- Ga2NP (No. 160): PET-MAD-S 1.6 (machine-learned potential) V/N 15.6 Å³ per atom
- TaNiSi (F-43m): AM05 V/N 14.7 Å³ per atom
- magnesium hydride (No. 74), started as C2/m: LDA V/N 16.2 Å³ per atom; vs expt.: MgH2 (P42/mnm): volume = 10.27 Å³/atom (diffraction)
- LuNi4Sn (No. 216): AM05 electronic density of states near the Fermi level (within about 0.2 eV) 0.907 states/eV per atom
- SrPd2As2 (I4/mmm): PET-MAD-S 1.6 (machine-learned potential) V/N 19.9 Å³ per atom
- strontium manganite (No. 20): r2SCAN (remark: not the ground state; doubtful: it includes the strain energy of another functional's geometry) enthalpy of formation -2.62 eV/atom
- LuAgTa4O12 (No. 2): PET-MAD-S 1.6 (machine-learned potential) bulk modulus 111 GPa
- ScBi2FeO6 (No. 146): HSEsol (remark: not the ground state) total magnetic moment per atom 0.50 μ_B/atom
- ordered Cd0.5Zn0.5O (No. 160): HSE06+D3(BJ) calculated VBM–CBM gap 1.38 eV
- InAlP2 (P-4m2), -2% uniaxial strain along [001]: B3PW91 calculated VBM–CBM gap 2.86 eV; vs expt.: Al0.5In0.5P (alloy, F-43m): smallest direct gap = 2.61 eV (film, 6e+17 carriers per cm³, p-type cladding layer in laser structure, photoreflectance)
- antimony telluride (No. 166), -0.75% uniaxial strain along [11-20]: PET-OMAD-S+D3(BJ) (machine-learned potential) lowest optical phonon frequency at Γ (imaginary shown as negative) 57.26 cm-1
- ordered W0.5Mo0.5S0.75Se1.25 (No. 156): PBE+D3(BJ) enthalpy of formation -0.75 eV/atom